* SnGe2As3 (C2/m): r²SCAN+rVV10 calculated min. direct gap (incl. SOC) 0.25 eV
* AuAlTe2 (Pccm): r²SCAN+rVV10 calculated min. direct gap (incl. SOC) 1.48 eV
* Zr2I3Br (Pmn21): r²SCAN+rVV10 calculated min. direct gap (incl. SOC) 0.46 eV
* monoclinic hafnium trisulphide (HfS3) (P21/m): r²SCAN+rVV10 calculated min. direct gap (incl. SOC) 1.49 eV; vs observed: HfS3 (monoclinic ZrSe3-type, P21/m): smallest direct gap 2.3 eV (nanostructure, UV-vis-NIR absorption)
* perovskite barium metastannate: DFT (r2SCAN) calculated min. direct gap (incl. SOC) 2.00 eV; vs observed: smallest direct gap 3.5 eV (cubic perovskite, approximate)
* tetragonal ordered Hg0.75Cd0.25S (I-42m): r²SCAN+rVV10 calculated min. direct gap (incl. SOC) 0.14 eV
* monoclinic Pa2N3Cl (C2/m): r²SCAN+rVV10 calculated min. direct gap (incl. SOC) 2.19 eV
* CaSn2O4 (Imma): DFT (r2SCAN) calculated min. direct gap (incl. SOC) 2.16 eV